formula	symmetry	observed	theory	remark	result
Rb6OBr4	R-3c	-	r2SCAN+rVV10	-	quadrupole coupling size (O) 0.068 MHz; highest NQR line (O) 0.020 MHz
Na2Mn(CO3)2	R-3	-	r2SCAN+U	-	hole mass (in the ab plane) 3.4 m_e; hole mass (along c) 10 m_e
SrCa4Al5Sn	P-6m2	-	DFT-r2SCAN	-	plasma frequency 2.57 eV; rms Fermi velocity 4.23 ×10⁵ m/s; resistivity times mean free path 34.5 ×10⁻¹⁶ Ω m²; lowest plasma frequency 2.52 eV; highest plasma frequency 2.66 eV; resistivity times mean free path along best axis 33.8 ×10⁻¹⁶ Ω m²
Ba2Bi2O2Te3	C2/m	-	r2SCAN+rVV10	-	elastic constant (C46) 3.8 GPa
ZrCuIn2	P4/mmm	-	DFT-r2SCAN	-	mean Bader basin volume (Zr) 16.1 Å³; mean Bader basin volume (Cu) 17.3 Å³; mean Bader basin volume (In) 22.1 Å³
Tl3Pu2TiS6	C2/m	-	DFT-r2SCAN	-	field gradient Vzz (Ti) 6.17 ×10²¹ V/m²; field gradient's asymmetry (Ti) 0.31; quadrupole coupling size (Ti) 36.8 MHz; highest NQR line (Ti) 7.81 MHz
C10H16CoO10	P-1	volume 8.99 Å³/atom (293 K, diffraction)	r2SCAN+U+rVV10	-	volume 8.4 Å³ per atom
C10H10N2O4	P-1	-	r2SCAN+rVV10	-	energy above hull 298 meV/atom; cohesive energy 4.93 eV/atom; density 1.50 g/cm³
CaMg12	I4/mmm	-	DFT-r2SCAN	-	width of hyperbolic range 0.00 eV; mean interband ε2 from 800 to 2500 nm 62
MnCrSnCl6	Cc	-	r2SCAN+U+rVV10	-	field gradient Vzz (Mn) 1.93 ×10²¹ V/m²; field gradient's asymmetry (Mn) 0.22; quadrupole coupling size (Mn) 15.4 MHz; highest NQR line (Mn) 4.58 MHz; field gradient Vzz (Cr) -6.89 ×10²¹ V/m²; field gradient's asymmetry (Cr) 0.15
La2CoRu2	Immm	-	DFT-r2SCAN	-	absorption of a small sphere in water (400 to 700 nm) 11 μm²/μm³; absorption of a small sphere in water (700 to 1350 nm) 4.2 μm²/μm³
La2ScRhO6	P21/c	-	DFT-r2SCAN	-	quadrupole coupling size (Sc) 1.68 MHz; highest NQR line (Sc) 0.346 MHz; field gradient Vzz (Rh) 1.19 ×10²¹ V/m²; field gradient's asymmetry (Rh) 0.77
Na2PaU2Se6	C2/m	-	r2SCAN+rVV10	-	hole mass (along b) 4.6 m_e; hole mass (along a) 4.7 m_e; hole mass (normal to the ab plane) 37 m_e
Sc2RhPt3Si4	P-4m2	-	DFT-r2SCAN	-	field gradient Vzz (Sc) 1.90 ×10²¹ V/m²; field gradient's asymmetry (Sc) 0.12; quadrupole coupling size (Sc) 10.1 MHz; highest NQR line (Sc) 2.16 MHz; field gradient Vzz (Rh) -3.17 ×10²¹ V/m²; field gradient's asymmetry (Rh) 0.00
CsRb2Ca2F7	I4/mmm	-	r2SCAN shifted to the HSE06 gap	-	onset of direct absorption at 1 per μm 8.35 eV; calculated onset above band gap 0.09 eV; onset of direct absorption at 10 per μm 10.00 eV; direct absorption at 589 nm 0.00 per μm; efficiency of an ideal solar cell 0.5 μm thick by direct absorption 0.0 %
G-phase Ta6Co16Ge7	-	-	DFT-r2SCAN	-	elastic constant (C11) 378 GPa; elastic constant (C12) 142 GPa; elastic constant (C44) 117 GPa
Ba6Al5N	R-3c	-	DFT-r2SCAN	-	quadrupole coupling size (N) 0.484 MHz; highest NQR line (N) 0.363 MHz
CaRuRh2Ga4	R-3m	-	DFT-r2SCAN	-	colour CIELAB (L*) 78; colour CIELAB (a*) -5; colour CIELAB (b*) 6; colour CIELAB (C*) 8
Na2TiO2F	C2/m	-	r2SCAN+U	-	energy above hull 5 meV/atom; density 3.55 g/cm³
MgTa2Ru3	P4/mmm	-	DFT-r2SCAN	metallic, and in good metals electrons carry most of the heat	bulk over shear modulus 1.70; longitudinal sound speed 5.29 km/s; transverse sound speed 3.04 km/s; mean sound speed 3.37 km/s; Debye temperature 402 K; minimum lattice thermal conductivity 1.0 W/(m K)
RhPt5Sn2	Pbam	-	DFT-r2SCAN	-	plasma frequency 2.32 eV; rms Fermi velocity 2.49 ×10⁵ m/s; resistivity times mean free path 24.5 ×10⁻¹⁶ Ω m²; lowest plasma frequency 2.30 eV; highest plasma frequency 2.35 eV; resistivity times mean free path along best axis 23.6 ×10⁻¹⁶ Ω m²
Sr2Au4AlSn3	P-4m2	-	DFT-r2SCAN	-	states at the Fermi level per eV per atom of its element (Sr 4d) 0.40; states at the Fermi level per eV per atom of its element (Au 5d) 0.10; states at the Fermi level per eV per atom of its element (Al 3p) 0.41; states at the Fermi level per eV per atom of its element (Sn 5s) 0.048; states at the Fermi level per eV per atom of its element (Sn 5p) 0.48
B2 TiNi	Pm-3m	-	DFT-r2SCAN	-	absorption of a small sphere in water (400 to 700 nm) 10 μm²/μm³; absorption of a small sphere in water (700 to 1350 nm) 10 μm²/μm³
IrPt3B2	C2/m	-	DFT-r2SCAN	-	unscreened plasma energy of free electrons 5.39 eV; least unscreened plasma energy over polarisations 4.83 eV; lowest plasmon 20.40 eV; plasmonic quality −ε1/ε2 at 633 nm 0.17; sunlight absorbed by an opaque piece 36 %; daylight through a 10 nm film 28 %